Computed values

1. Ru4AlGaO8 (F-43m): DFT (PBEsol) mean atomic volume 11 Å³ per atom
2. LuScTa2Se8 (Cm), ε_biax = -1.5% in the (010) plane: DFT (PBE) longest center-to-vertex distance in the Se coordination polyhedron 2.849 Å, out-of-plane strain normal to (010) 0.951 %
3. SnH4 (Pban): PBE0 calculated VBM–CBM gap 6.6 eV
4. Li2TaNbO6 (R-3), ε_biax = -3% in the (0001) plane: mBJ calculated VBM–CBM gap 3.9 eV
5. wurtzite InAs (P63mc): GFN1-xTB (tight binding) G_VRH 14.84 GPa, modulus of elasticity (Hill average) 40.72 GPa, c11 73.76 GPa, c12 44.14 GPa, c13 37.93 GPa, c33 90.86 GPa; vs experimental value: InAs (F-43m): shear modulus = 30.5 GPa (isotropic average), Young's modulus = 74 GPa
6. TaP (P-6m2): PET-OMat-S (machine-learned potential) G_VRH 126.6 GPa, modulus of elasticity (Hill average) 313.0 GPa, c11 291.2 GPa, c12 123.2 GPa, c13 135.8 GPa, c33 439.3 GPa
7. zinc-blende InSb (F-43m): DFT (PBE) (remark: doubtful) G_VRH 18.18 GPa, modulus of elasticity (Hill average) 46.80 GPa, c11 53.05 GPa, c12 28.41 GPa, c44 23.60 GPa, Poisson's ratio (Voigt–Reuss–Hill average) 0.287; vs experimental value: shear modulus = 23 GPa (isotropic average), Young's modulus = 61.9 GPa (zincblende, isotropic polycrystal average), C11 = 67.2 GPa (zincblende, 298 K), C12 = 35.6 GPa (zincblende), C44 = 30.7 GPa (single crystal, 298 K), Poisson's ratio = 0.298 (isotropic average of measured elastic constants)
8. K2NiF4-type Ca2SiO4 (I4/mmm), +1% biaxial strain in the (110) plane: rigid-ion Morse (force field) mean atomic volume 11 Å³ per atom; vs experimental value: unstrained Ca2SiO4 (P21/c): volume = 12.36 Å³/atom (diffraction)